## Y2GeMoS8 [I-4m2]
PBEsol results
cell parameter a: 8.903 Å
c-axis lattice parameter: 7.337 Å
crystallographic density D_x: 3.443 g/cm3
mean nearest-neighbour distance: 2.295 Å
shortest center-to-vertex distance in the Mo coordination polyhedron: 2.172 Å
longest Mo–X distance (X = first-shell neighbor): 2.172 Å

## hexagonal zinc telluride [No. 186]
PET-OMat-S (machine-learned potential) results
volume: 30 A^3/atom
observed: volume 27.59 Å³/atom (diffraction)

## GeSi2O6 [No. 21]
HSE06@PBE results
calculated smallest direct gap: 6.453 eV

## ordered Ge1.5Si1.5N4 [No. 174], (0001)-plane biaxial strain: +1.5%
HSE06@PBE results
calculated band gap E_g: 4.4 eV

## YCdInO4 [R3m], at 7.5 GPa
r2SCAN results
cell parameter a: 3.559 Å
c-axis lattice parameter: 27.50 Å
crystallographic density D_x: 6.279 g/cm3
mean nearest-neighbour distance: 2.150 Å
mean distance d_avg of the 5 nearest atoms from the Y site: 2.126 Å

## MnGeS2 [No. 12], (001)-plane biaxial strain: -1%
PBE results
cell parameter a: 6.409 Å
b-axis length: 3.698 Å
c-axis lattice parameter: 6.577 Å
crystallographic density D_x: 4.324 g/cm3
mean nearest-neighbour distance: 2.606 Å
shortest center-to-vertex distance in the Ge coordination polyhedron: 2.705 Å

## In6GeS [No. 187], 1.5 GPa
PBE results
density of states within about 0.2 eV of the Fermi energy: 0.417 states/eV per atom

## Cu2TaNbO6 [R3], on the lattice of Na2TaNbO6
r2SCAN results
calculated band gap E_g: 1.2 eV

## SnGe4SeTe4 [Cm], -1% biaxial strain in the (010) plane
PBEsol results
remark: doubtful: the gap is so narrow that the bands may be inverted
m_e*: 0.11 mₑ

## B2 PdZn [No. 221]
PET-MAD-S 1.6 (machine-learned potential) results
volume: 14 A^3/atom
observed: PdZn (P4/mmm): volume 14.06 Å³/atom (diffraction)

## Ba2ZrHfO6 [No. 123]
HSE06@PBE results
calculated smallest direct gap: 5.398 eV

## CdNiCl4 [No. 12]
rVV10 results
remark: without LO-TO splitting
highest phonon wavenumber at q = 0 (without LO–TO splitting): 242 cm⁻¹

## Ru3Pd2Ge2Si3 [No. 65], 3 GPa
r2SCAN results
calculated band gap E_g: 0.0 eV

## ordered PbSe0.5Te0.5 [No. 166]
PBE results
cell parameter a: 4.518 Å
c-axis lattice parameter: 44.28 Å
crystallographic density D_x: 7.905 g/cm3
mean nearest-neighbour distance: 3.177 Å

## B5N3As2 [No. 44]
r2SCAN results
crystallographic density D_x: 4.689 g/cm3
mean nearest-neighbour distance: 1.648 Å
cell parameter a: 2.926 Å
b-axis length: 14.78 Å
c-axis lattice parameter: 4.028 Å
mean distance d_avg of the 4 nearest atoms from the N site: 1.665 Å

## Hf5SiN8 [R-3m], at 15 GPa
PBEsol results
cell parameter a: 6.208 Å
c-axis lattice parameter: 14.48 Å
crystallographic density D_x: 10.65 g/cm3
mean nearest-neighbour distance: 1.986 Å
shortest center-to-vertex distance in the Hf coordination polyhedron: 1.948 Å
longest Hf–X distance (X = first-shell neighbor): 2.130 Å

## Rb2LiMoF6 [No. 225]
PBEsol results
crystallographic density D_x: 4.501 g/cm3
mean nearest-neighbour distance: 2.235 Å
cell parameter a: 8.302 Å
mean distance d_avg of the 12 nearest atoms from the Rb site: 2.935 Å

## SnWO5 [No. 107], 6 GPa
LDA results
volume: 18 A^3/atom

## rock-salt scandium antimonide [No. 225]
LDA results
density of states within about 0.2 eV of the Fermi energy: 0.188 states/eV per atom
⟨v_F⟩: 6.904 10⁵ m/s

## β-LiAg [No. 221]
PBE results
bulk modulus B_0: 42 GPa

## SrCu2O2 [I41/amd], +1.6% biaxial strain in the (001) plane
rigid-ion Morse (force field) results
remark: doubtful: it relaxed to a cell whose proportions differ from the given one's by over 8%
E_strained − E_unstrained: 1.959 meV/atom
mean in-plane stress σ_∥ (positive = tensile): 1.374 GPa

## LaTi2TaO8 [No. 119]
PBE results
crystallographic density D_x: 5.614 g/cm3
mean nearest-neighbour distance: 1.896 Å
cell parameter a: 7.094 Å
c-axis lattice parameter: 6.390 Å
mean distance d_avg of the 4 nearest atoms from the Ti site: 1.829 Å

## ZrSiC2 [No. 156], 6 GPa
PBEsol results
cell parameter a: 3.257 Å
c-axis lattice parameter: 38.73 Å
crystallographic density D_x: 4.681 g/cm3
mean nearest-neighbour distance: 1.964 Å
shortest center-to-vertex distance in the Si coordination polyhedron: 1.832 Å
longest Si–X distance (X = first-shell neighbor): 1.966 Å

## ordered CdSe0.5Te0.5 [No. 115]
PET-OMat-S (machine-learned potential) results
Voigt–Reuss–Hill shear modulus: 14.18 GPa
Hill Young's modulus E_H: 38.00 GPa
ΔE relative to P3m1: -4.15 meV/atom